Calculated properties

Q: What does DFT-r2SCAN give for FeCoNi₆ (space group Fm-3m, #225)?
A: The N(E) within ~0.4 eV of EF is 0.820 states/eV per atom, the spin polarization near the Fermi level is -67.59 %, the G_Hill is 108.1 GPa, the Young's modulus (Voigt–Reuss–Hill average) is 277.8 GPa, the elastic stiffness constant C11 is 305.4 GPa and the elastic stiffness constant C12 is 170.3 GPa.

Q: What does rVV10 give for As_N (3-fold site) in hexagonal W₂N₃ (substituted fraction x = 1/24)?
A: The N(E) within ~0.4 eV of EF is 0.359 states/eV per atom.

Task: estimate the DFT-r2SCAN result for Co₇Ga (space group Fm-3m, #225).
Answer: cell length a 7.100 Å

Q: What does DFT-PBEsol give for CoPtCu2 (space group P4mm)?
A: The bulk modulus K is 204 GPa.

Task: estimate the DFT-r2SCAN result for Va_Br[0] (site 3 of 3) in Sr₄SbBr₅ (space group C2/m, #12) (30-atom supercell).
Answer: total spin moment per cell 1 μB and largest single-site spin moment (m_max) 0.060 μB

Task: estimate the r2SCAN+SOC result for the Sc₈Ta (001) surface (space group I4/mmm, #139) (4.5 Å thick).
Answer: E_surf 1.19 J m⁻²

Q: What does PET-OMat-S (machine-learned potential) give for the TaWMo₂C₄ (11-20) surface (space group P3m1, #156) (4.4 Å thick)?
A: The E_surf is 3.29 J m⁻².

Q: What does PET-MAD-S 1.6 (machine-learned potential) give for PtPS (space group P2₁3, #198)?
A: The ΔEf is -0.56 eV/atom.

Task: estimate the DFT-HSE06 result for S_F in AgCrTeF₂ (space group P2/m, #10) (substituted fraction x = 1/12).
Answer: N(E) within ~0.4 eV of EF 0.165 states/eV per atom, spin polarization near the Fermi level 39.10 %, total spin moment per cell 19.56 μB and largest single-site spin moment (m_max) 2.947 μB

Q: What does PBEsol+DMFT give for Mg₃La₄Co₂ (space group P2/m, #10)?
A: The max. long-lived d moment (PM state) is 0.133 μB, the max. d-shell μ_inst is 1.416 μB and the quasiparticle mass enhancement 1/Z is 1.085.

Task: estimate the DFT-r2SCAN result for YbCeSe₃ (space group Cmcm, #63).
Answer: average volume per atom 26.2 Å³ per atom
Experiment gives it a volume of 25.98 Å³/atom (diffraction).

Task: estimate the DFT-PBEsol result for the ordered Ga₁.₅Al₀.₅NAs (010) surface (space group Cm, #8) (5.3 Å thick).
Answer: ionisation energy 5.06 eV

Q: What does PET-OMat-S (machine-learned potential) give for the CuMoO₄-III (010) surface (space group P-1, #2) (4.8 Å thick) (remark: not the ground state)?
A: The E_surf is 0.26 J m⁻².

Task: estimate the r2SCAN+D3(BJ) result for the Sr₂Ga₃ (001) surface (space group Cmcm, #63) (6.5 Å thick).
Answer: N(E) within ~0.2 eV of EF 0.798 states/eV per atom

Task: estimate the MACE-MPA-0 (machine-learned potential) result for a neutral Co-on-Ga antisite in TaRuCoGa (space group F-43m) (32-atom cell, from the pure elements).
Answer: formation enthalpy 1.55 eV

Q: What does DFT-HSE06 give for the SrScPt₂Zn (100) surface (space group I-4m2, #119) (4.2 Å thick)?
A: The computed energy gap is 0.00 eV.

Q: What does DFT-r2SCAN give for Sc_Nb (7-fold site) in Nb₅Te₄ (space group I4/m, #87) (substituted fraction x = 1/15) (remark: doubtful: the cells may differ in a second way, such as a distortion that only some of them made, so their differences needn't come from the stated change)?
A: The doped-site bond distance d_avg, averaged over the 7 nearest neighbours is 2.975 Å.

Task: estimate the DFT-HSE06 result for the HgAsP (11-20) surface (space group P3m1, #156) (7.0 Å thick) (remark: doubtful: this k-mesh is coarse for a metal).
Answer: E_vac − E_CBM 4.50 eV

Q: What does DFT-r2SCAN give for CaMg₅Pt₆ (space group Cmmm, #65)?
A: The computed energy gap is 0.00 eV.

Q: What does BEEF-vdW give for the GeTe₂ (110) surface (space group I-42d, #122) (12.4 Å thick)?
A: The ionisation energy is 5.17 eV.

Task: estimate the optB88-vdW result for Hf4RhPd3 (space group Pm).
Answer: N(E) within ~0.4 eV of EF 0.763 states/eV per atom

Q: What does PET-OMAD-S (machine-learned potential) give for Ru₂CuAl₃ (space group Pmma, #51) (remark: without LO-TO splitting)?
A: The highest Γ-point phonon frequency is 365 1/cm.

Task: estimate the rev-vdW-DF2 result for Bᵢ[0] in NaBa₂Ta₃O₉ (space group P-3m1, #164) (supercell size: 30 atoms, reference: pure elements) (remark: doubtful: it includes the strain energy of another functional's geometry).
Answer: formation enthalpy 4.01 eV

Q: What does DFT-PBEsol give for Al_V in zircon LuVO₄ (substituted fraction x = 1/6)?
A: The total spin moment per cell is 2 μB and the largest single-site spin moment (m_max) is 0.323 μB.